Simulation summary

ullmannite-type PdSSb by PBEsol → cell volume per atom 19 A^3/atom
wurtzite SZn, -3% biaxial strain in the (0001) plane by PBEsol → cell volume per atom 18 A^3/atom [experiment: unstrained SZn (P63mc): volume 19.81 Å³/atom (diffraction)]
Br₄LiNa₃ (space group Pm3̄m) by PBE → average high-frequency dielectric constant 2.935, long-wavelength index of refraction (isotropic average) 1.713, double refraction (ne − no) 0.000
TiW₄ (space group R3̄m) by EAM (force field) → G_VRH 126.6 GPa, E_Hill 322.9 GPa, c11 422.0 GPa, c12 159.8 GPa, c13 143.6 GPa, c33 417.2 GPa
wulfenite (MoO₄Pb) by PBEsol → mass density 6.917 g/cm³, average nearest-neighbor distance 1.915 Å, lattice parameter a 5.429 Å, unit cell dimension c 11.96 Å, mean interatomic distance between molybdenum and its 4 nearest neighbouring atoms 1.780 Å [experiment: density 6.92 g/cm³ (wulfenite, 298 K), a = 5.42, c = 12.1 Å (wulfenite)]
As₂Cd (space group I4₁22), at 1.5 GPa by PET-MAD-S 1.6 (machine-learned potential) → average lattice thermal conductivity at room temperature 3.168 W/mK, lattice thermal conductivity perpendicular to the c axis at room temperature 2.477 W/mK, lattice thermal conductivity κL along c at room temperature 4.551 W/mK, κl,avg (300 K, no isotope scattering) 3.188 W/mK
antifluorite Li2Se (space group Fm-3m) by PET-OMAD-S (machine-learned potential) → G_VRH 23.86 GPa, E_Hill 57.94 GPa, c11 63.39 GPa, c12 18.98 GPa, c44 25.03 GPa, largest normal-mode wavenumber at the simulation cell's Brillouin-zone center 445.6 cm⁻¹
layered LiO₂Rh, -3% biaxial strain in the (0001) plane, other dimensions held by HSE06@PBE → calculated bandgap energy 3.4 eV
RuSe₂ (space group Pnnm), on the lattice of FeSe2 by PBEsol → calculated Eg (direct) 1.153 eV
D022 Al₃Nb (space group I4/mmm) by r2SCAN (remark: doubtful) → ab-plane electron-phonon resistivity at room temperature 22.46 μΩ cm, ρc (phonon-limited, 300 K) 20.51 μΩ cm, electron-phonon coupling strength λ 0.067, electron mean free path λ (300 K) 49.40 nm
AlRu₂Ti₃ (space group P4/mmm) by r2SCAN → formation enthalpy -0.7 eV/atom
STeZn₂ (space group P4̄m2) by PBEsol on HSE06 bands + spin-orbit coupling → basal-plane μp at room temperature 222.8 cm²/(V s), c-axis μp at room temperature 106.0 cm²/(V s), mean in-plane hole mobility at room temperature (plane of strain) 222.8 cm²/(V s), mobility of holes along the normal to the strained plane at room temperature 106.0 cm²/(V s)